DFT results

Co-Pt-Rh compound Co₄PtRh₃ (space group R3m, rhombohedral) by DFT (r2SCAN) → a-axis lattice constant 2.643 Å, cell length c 50.76 Å, crystallographic density Dx 12.00 g/cc, mean NN distance 2.527 Å, d_min(Pt–first shell) 2.643 Å, longest Pt–neighbour distance in the first coordination sphere 2.838 Å
Cu-Fe-Bi compound CuFeBi (space group P4/nmm, tetragonal), uniaxially strained by +0.8% along [001] by DFT (PBEsol) → a-axis lattice constant 3.918 Å, cell length c 6.588 Å, crystallographic density Dx 10.78 g/cc, mean NN distance 2.619 Å, d_min(Cu–first shell) 2.524 Å, longest Cu–neighbour distance in the first coordination sphere 2.945 Å
ordered Mg₀.₈Zn₀.₂Se (space group R3̄m, rhombohedral) by DFT (r2SCAN) → a-axis lattice constant 3.845 Å, cell length c 47.06 Å, crystallographic density Dx 4.610 g/cc, mean NN distance 2.711 Å
Sn₇S₂Se₂Te₃ (space group R3̄m, rhombohedral) by DFT (r2SCAN) → a-axis lattice constant 4.328 Å, cell length c 73.64 Å, crystallographic density Dx 5.989 g/cc, mean NN distance 3.019 Å, d_min(S–first shell) 2.941 Å, longest S–neighbour distance in the first coordination sphere 2.949 Å
C22H4F8O2 (space group P-1) by r2SCAN+D3(BJ) → a-axis lattice constant 4.909 Å, cell length c 14.54 Å, crystallographic density Dx 1.987 g/cc, mean NN distance 1.277 Å, d_min(H–first shell) 1.080 Å, longest H–neighbour distance in the first coordination sphere 1.084 Å; vs lab value: a = 4.894, b = 5.627, c = 14.684 Å (single crystal, 296 K, single-crystal X-ray diffraction, on the paper's own axes)
Mo-Ir-Pt-Ag compound Mo₄Ir₂PtAg (space group Pmm2, orthorhombic) by DFT (r2SCAN) → a-axis lattice constant 2.753 Å, cell length b 4.475 Å, cell length c 9.829 Å, crystallographic density Dx 14.69 g/cc, mean NN distance 2.743 Å, d_min(Mo–first shell) 2.729 Å
Au2NiSn (space group R3m) by DFT (r2SCAN) → a-axis lattice constant 4.295 Å, cell length c 13.80 Å, crystallographic density Dx 12.91 g/cc, mean NN distance 2.573 Å, d_min(Au–first shell) 2.595 Å, longest Au–neighbour distance in the first coordination sphere 2.990 Å
calcium nickel oxide CaNi₂O₄ (space group P2/c, monoclinic) by PBE+U → a-axis lattice constant 5.901 Å, cell length b 4.988 Å, cell length c 12.07 Å, lattice angle β of the conventional cell 115.3 deg